Computed values

We ran DFT-LDA on SrH2 in P42/mnm and found that its mean atomic volume is 18.6 Å³ per atom. In the lab, SrH2 (Pnma) shows a volume of 14.93 Å³/atom (293 K, diffraction).

We ran DFT (PBE) on Zr3HfCN3 in Amm2 (-2.4% uniaxial strain parallel to [001]) and found that its calculated bandgap is 0.00 eV.

When PdCo5 in R32 (-1% uniaxial strain parallel to [1-100]) is calculated with EAM (force field), the mean atomic volume is 11.8 Å³ per atom.

We ran rev-vdW-DF2 on CuCoTe3 in C2/m (+1% biaxial strain parallel to (001)) and found that its DOS within ~0.2 eV of EF is 0.820 states/eV per atom, its spin polarization near the Fermi level is -23.09 %, its highest spin magnetic moment among all atomic sites is 0.659 Bohr magnetons, its strain energy is 1.583 meV/atom and its avg. in-plane stress (+ = tension) is 1.093 GPa.